| Compound | Space group | System | Method | Remark | Calculated energy gap [eV] | lab value |
|---|---|---|---|---|---|---|
| CaHfO2F2 | R3m | - | HSE06@PBE | - | 6.53 | - |
| LaCoSi (lanthanum cobalt silicide) | P4/nmm | (100) face, 8.0 Å thick film | optB86b-vdW | - | 0.00 | - |
| K3NaAg8S6 (potassium sodium silver sulfide) | Cm | - | rSCAN | - | 0.33 | - |
| Hg2SiO4 | Fddd | - | HSE | - | 2.93 | - |
| wakefieldite (YVO4) | - | - | DFT-LDA | - | 2.85 | band gap = 3.7 eV (host lattice of activated phosphor) |
| CuTe2I | P21/c | (110) face, 8.0 Å thick film | HSE | doubtful: the step to a band edge, which was taken from another method's bands, may not hold here | 0.31 | bulk CuTe2I (P21/c): optical gap = 1.2 eV (single crystal, 298 K, spectral reflectance) |
| BeGePAs | R3m | (11-20) face, 5.6 Å thick film | DFT-LDA | - | 0.00 | - |
| HfN (hafnium nitride) | Immm | - | vdW-DF2 | - | 0.00 | HfN (Fm-3m): band gap = 0 eV (a metal, no gap) |